## Na2ReO4Cl (P-4)
r²SCAN results
volume: 22.1 Å³ per atom

## NaLaFeO4 (P4/nmm)
r2SCAN+U results
remark: the magnetic order is undecided
largest atomic moment: 3.23 μB
magnetisation: 0.52 T
size of the spin polarisation at Fermi level: 100 %
lead of parallel spins over the best other order: 2 meV per magnetic atom

## LaHg2MoF6 (Fm-3m)
r2SCAN+U results
calculated band gap: 3.42 eV

## vacancy-ordered double perovskite Cs2HfBr6
r²SCAN results
electronic permittivity by r2SCAN: 3.30

## MgBeH4 (I-4)
r²SCAN results
density: 0.94 g/cm³
cohesive energy: 2.62 eV/atom

## Re2FeB2 (Immm)
r²SCAN results
largest atomic moment: 1.62 μB
magnetisation: 0.35 T
size of the spin polarisation at Fermi level: 19 %
lead of parallel spins over the best other order: 16.9 meV per magnetic atom

## CuTe (P-6m2)
HSE results
net moment: 0.00 μB per atom

## CoFe3O6 (Cm)
r2SCAN+U results
volume: 10.9 Å³ per atom

## RbAlW2O8 (P-1)
DD-r2SCANH with spin-orbit coupling results
calculated band gap: 7.24 eV

## KFe4Pa3O12 (Amm2)
r2SCAN+U results
largest atomic moment: 3.48 μB
magnetisation: 0.00 T
lead of parallel spins over the best other order: -45 meV per magnetic atom

## Rb2K2PtH4 (I4/mmm)
r2SCAN+rVV10 results
energy of formation: -0.32 eV per atom

## SrCa2SnS4 (R-3m)
r²SCAN results
net moment: 0.00 μB per atom

## ordered TlBr0.5Cl0.5 (Fd-3m)
r2SCAN+rVV10 results
volume: 34.0 Å³ per atom

## KCoVO4·H2O (Pmn21)
r2SCAN+U results
largest atomic moment: 2.58 μB
magnetisation: 0.00 T
lead of parallel spins over the best other order: -5 meV per magnetic atom

## KNa5Nb2O8 (P1)
r²SCAN results
volume: 16.6 Å³ per atom

## Ba2Mg3CdAs4 (C222)
r2SCAN+rVV10 results
energy of formation: -1.03 eV per atom

## Na2LiAlF6 (Fm-3m)
r²SCAN results
shear modulus: 41 GPa
Young's modulus: 102 GPa

## ScBe2C2 (P-3m1)
r²SCAN results
volume: 9.2 Å³ per atom

## Sr2LaFe3O9 (P-3m1)
r²SCAN results
largest atomic moment: 3.53 μB
magnetisation: 0.00 T
lead of parallel spins over the best other order: -38 meV per magnetic atom
experimental value: Sr2LaFe3O9 (P-3c1): ordered moment = 2.53 μB (for Fe, 5 K, neutron powder diffraction)

## V3Re5B4 (P1)
r²SCAN results
shear modulus: 188 GPa
Young's modulus: 477 GPa

## Rb2FeO3 (C2/c)
r2SCAN+U results
energy of formation: -1.57 eV per atom

## Eu3(PO4)2 (P-3m1)
r²SCAN results
energy of formation: -3.02 eV per atom

## CsGe2 (P63/mmc)
r²SCAN results
energy of formation: -0.14 eV per atom

## Na5Li(O2)3 (R3m)
r²SCAN results
density: 2.48 g/cm³
energy above competing phases: 73 meV/atom
cohesive energy: 3.18 eV/atom

## BeCoSiO4 (I212121)
r2SCAN+U results
net moment: 0.00 μB per atom

## Na2Al2O(BO3)2 (Cm)
r2SCAN+rVV10 results
volume: 11.8 Å³ per atom
experimental value: Na2Al2O(BO3)2 (P-31c): volume = 11.78 Å³/atom (diffraction)

## HfNb2B4 (Immm)
r²SCAN results
volume: 10.8 Å³ per atom

## Ca2MnPtSi (Cmcm)
r²SCAN results
energy of formation: -0.70 eV per atom

## Li6NBr3 (Fm-3m)
HSE results
volume: 17.9 Å³ per atom
experimental value: volume = 17.59 Å³/atom (diffraction)

## Ce3Ga2 (P42/mnm)
GGA-PBE results
energy of formation: -0.36 eV per atom

## KTaSe3 (P21/c)
HSE results
calculated least direct gap: 0.58 eV

## K2HfBr6 (I4/m)
HSE results
calculated band gap: 4.44 eV